First-principles data

According to hybrid DFT (HSE06), HfN₂ (space group No. 205) has a theoretical minimum direct energy gap of 3.29 eV. According to hybrid DFT (HSE06), Sb₂Se₃ (space group No. 11) has a theoretical minimum direct energy gap of 0.84 eV. In experiments on Sb2Se3 (Pnma), the smallest direct gap is 1.22 eV. According to DFT (r2SCAN), CrAlP₂O₂N₄ (space group No. 26) (temperature: 300, grain: 20) has a r2SCAN BTE 4ph share of heat-carrying phonon scattering at room temperature of 1.9 % and a phonon mean free path at 50% cumulative lattice thermal conductivity at room temperature (BTE, r2SCAN) of 134.1 nm. At the DFT (r2SCAN) level, the (111) surface of RbBiF4 (space group Pnma) (another cut) shows a surface energy γ of 0.43 J m⁻². At the DFT (r2SCAN) level, Al₅Fe₁₀Ta₄Tb (space group No. 139) shows a mass density of 9.42 g/cm^3, a formation energy ΔE_cp relative to the most competing phases of 117 meV atom⁻¹ and an electronic density of states at the Fermi level N(E_F) of 0.46 per eV per atom. At the r²SCAN with independent particles and HSE06's gap, at long wavelengths level, TiHfMg₂Cu₄O₈ (space group No. 5) (gap: HSE06, wavelength: 589, thickness: 500) shows a n(0) (IPA) of 2.26 and an IPA birefringence Δn(0) in the static limit of 0.120. At the hybrid DFT (HSE06) level, PtLiAsO₅ (space group No. 15) shows a MFP below which phonons contribute 50% of κ_lat at room temperature (HSE06, BTE) of 80.7 nm, a directionally averaged lattice thermal conductivity κ_L of the isotopically pure crystal at room temperature from the HSE06 phonon BTE of 23.48 W/(m K) and a Γ_4ph/Γ_total of heat-carrying modes (300 K, BTE, HSE06) of 3.7 %. At the r²SCAN, harmonic level, CuRu₅V₃Ge (space group No. 160) (element: Ge) shows a r2SCAN frequency of the lowest optical mode at Γ (negative values denote imaginary frequencies) of 116 cm^-1, a r2SCAN wavenumber of the highest optical mode at Γ excluding the non-analytical term of 284 cm^-1, a DFT (r2SCAN) frequency of the lowest-lying period-doubling lattice mode (imaginary taken as negative) of 59 cm^-1, a frequency of the most unstable phonon mode from r2SCAN (negative, or 0 if all modes are stable) of 0 cm^-1, a maximum phonon frequency (r2SCAN) of 330 cm^-1 and an average phonon frequency (r2SCAN) of 199 cm^-1. According to DFT (r2SCAN), BaPd2Sb2 (space group P4/nmm) has a net spin moment of 0.00 μ_B/atom. At the r²SCAN+rVV10 level, Nb₅Ba₂O₉ (space group No. 123) shows a volume of 13.3 Å3/atom. As measured, it has a volume of 13.29 Å³/atom (diffraction). At the DFT (PBEsol) level, AlCu₃ (space group No. 139) shows a formation energy of -0.20 eV per atom. When AlCu3 (phase not stated) is measured, the formation enthalpy is -16.8 kcal/mol (298 K). At the hybrid DFT (HSE06) level, SiN2S3O14 (space group P321) shows a theoretical minimum direct energy gap of 3.03 eV.